DFT results

cubic K2SiF6 (Fm-3m), at 12 GPa / PET-OMAD-S (machine-learned potential) / mean atomic volume 11.2 Å³/atom; vs experimental value: K2SiF6 (Fm-3m) at ambient pressure: volume = 14.99 Å³/atom (diffraction)
antifluorite magnesium stannide / LAK / mean atomic volume 26.6 Å³/atom; vs experimental value: volume = 25.73 Å³/atom (diffraction)
rock-salt lithium chloride, (001) biaxial strain, ε = +3.6% / DFT-LDA / electron effective mass 0.46 m0
zinc-blende ZnS (F-43m) / DFT (PBEsol) (remark: without LO-TO splitting) / ω_max(Γ) 277 1/cm; vs experimental value: highest zone-centre phonon = 276.9 cm⁻¹ (inelastic neutron scattering at room temperature)
PdAuCu6 (Fm-3m) / DFT (r2SCAN) / electronic density of states near the Fermi level (within about 0.4 eV) 0.248 states/eV per atom
TaVN (P3m1) / AM05 / mean atomic volume 11.8 Å³/atom
TiWGe2 (P4mm) / DFT (r2SCAN) / electron-phonon resistivity at 300 K 18.1 μΩ·cm
aluminum arsenide (AlAs), uniaxially strained by +3% along [001] / DFT-LDA (remark: without LO-TO splitting) / ω_max(Γ) 360 1/cm; vs experimental value: unstrained AlAs (zinc blende, F-43m): highest zone-centre phonon = 363 cm⁻¹ (Raman)